Computed values

DFT (PBEsol) predicts that Zr6AlC (R-3) has an elastic stiffness coefficient c33 of 184.1 GPa, an elastic stiffness coefficient c44 of 34.74 GPa, a VRH Poisson's ratio of 0.345, a longitudinal acoustic velocity (polycrystalline average) of 4.989 km s⁻¹, a transverse sound velocity vt of the polycrystalline aggregate of 2.425 km s⁻¹ and a ΘD (elastic) of 300.3 K. PET-OMat-S (machine-learned potential) gives Y₂FeZnC (P4/mmm, No. 123) a wavenumber of the lowest-lying optical phonon at the Brillouin zone centre (negative if imaginary) of 55.50 cm-1. r2SCAN meta-GGA gives V₂Ru₂Pt₃Au (Fmmm, No. 69) (remark: doubtful) an average volume per atom of 14.6 Å^3/atom. DFT (PBEsol) gives RbK₃Cu₄O₄ (Imm2, No. 44) (remark: doubtful) a mh* (harmonic average over directions) of 0.740 m_e. DFT (PBEsol) predicts that Ti₂AlC (R3̄m, No. 166) has a calculated VBM–CBM gap of 0.00 eV. In experiments on Ti2AlC (MAX phase, P63/mmc), the band gap is 0 eV (a metal, no gap). MACE-MPA-0 (machine-learned potential) predicts that CaSc2SnO6 (R3) has a wavenumber of the lowest-lying optical phonon at the Brillouin zone centre (negative if imaginary) of 164.4 cm-1. r2SCAN+D4 predicts that zinc blende GaSb (F4̄3m, No. 216) (+1% equibiaxial strain in (001)) has a strain energy of 1.547 meV atom⁻¹ and a mean biaxial stress (tension positive) of 0.868 GPa. r2SCAN+D3(BJ) predicts that SrCaGaSbO₆ (I4̄, No. 82) has an average volume per atom of 11.7 Å^3/atom. r2SCAN meta-GGA gives GaP (P4₂/mnm, No. 136) (remark: without LO-TO splitting) a maximum zone-center phonon frequency (no LO-TO splitting) of 399 cm-1. As measured, GaP (zinc blende, F-43m) has a highest zone-centre phonon of 367.3 cm⁻¹ (300 K, Raman scattering). SCAN predicts that TaAs (P-6m2) has an average volume per atom of 17.0 Å^3/atom. r2SCAN meta-GGA gives Sr₂SbBr (R3̄m, No. 166) a formation energy of -1.75 eV per atom. DFT (PBEsol) predicts that HfZrTi₂As₂ (I4mm, No. 107) (P = 5 GPa) has a calculated VBM–CBM gap of 0.00 eV.